compound & space group & case & method & remark & calculated band gap [eV] & experiment \\
\hline
HfAlGe & No. 63 & -1.5% biaxial strain in the (001) plane & LDA & - & 0.00 & - \\
KTaO3 & Cmmm & - & PBEsol & - & 2.13 & KTaO3 (Pm-3m): band gap 3.5 eV (n-type) \\
VS₂ & No. 205 & spins parallel & HSE06 & - & 1.83 & - \\
In3GaP4 & R-3m & at 3 GPa & HSE06 & - & 0.00 & In0.75Ga0.25P (P63mc): band gap 1.6 eV (nanostructure, 10 K, photoluminescence assigned to band-to-band emission) \\
NbAu & No. 62 & - & HISS & - & 0.00 & - \\
CaC₂ & No. 139 & -1.2% biaxial strain in the (110) plane & GLLB-SC & - & 2.79 & - \\
NbS₃-I & No. 2 & +0.8% biaxial strain in the (001) plane & rev-vdW-DF2 & - & 0.21 & unstrained NbS3 (P-1): band gap 1.0 eV (photoconduction edge) \\
Co2ZrSi2 & I4/mmm & -3% uniaxial strain along [100] & HSE06 & - & 0.00 & - \\
CuHg2GaSe4 & Cm & on the lattice of CuHg2InSe4 & LDA & - & 0.00 & - \\
ordered Cd₀.₆₂₅Zn₀.₃₇₅Se₀.₇₅Te₀.₂₅ & No. 160 & - & HSE06 & - & 0.62 & - \\
ZrIr2Si3 & I4/mmm & - & r²SCAN & - & 0.00 & - \\
ordered TaGa₀.₇₅Al₀.₂₅ & No. 25 & - & HISS+SOC & - & 0.00 & - \\
CClN & Pmmn & at 1.5 GPa & HSE06+D3 & - & 7.02 & - \\
CaTiPb₂O₆ & No. 99 & - & HSE06 & - & 1.68 & - \\
Sc₂Ag₂Cu₂InSn & No. 115 & - & r²SCAN & - & 0.00 & - \\
Hf2Cr3Fe & R-3m & - & optPBE-vdW & - & 0.00 & - \\
KMnC₃N₃ & No. 225 & - & r²SCAN & - & 0.00 & - \\
In2Si2O7 & P21/c & - & HSE06 & - & 4.64 & - \\
C₇H₈S & No. 4 & - & r2SCAN+rVV10 & - & 3.71 & - \\
tetragonal CaTiO3 & I4/mcm & +0.75% uniaxial strain along [110] & evGW0@r2SCAN & - & 4.39 & unstrained CaTiO3 (orthorhombic perovskite, Pnma): band gap 3.5 eV \\
Ni₃CuAl₂ & No. 156 & +1.2% biaxial strain in the (11-20) plane & HSE06 & - & 0.00 & - \\
CrRhNi₂ & No. 22 & +1.2% biaxial strain in the (001) plane & PBEsol & doubtful: it relaxed to a cell whose proportions differ from the given one's by over 8% & 0.00 & - \\
Rh5Ni3 & I-4m2 & on the lattice of Co5Ni3 & r²SCAN & - & 0.00 & - \\
ordered Hf₀.₈Ti₀.₂SeTe & No. 156 & - & r2SCAN+rVV10 & - & 0.00 & - \\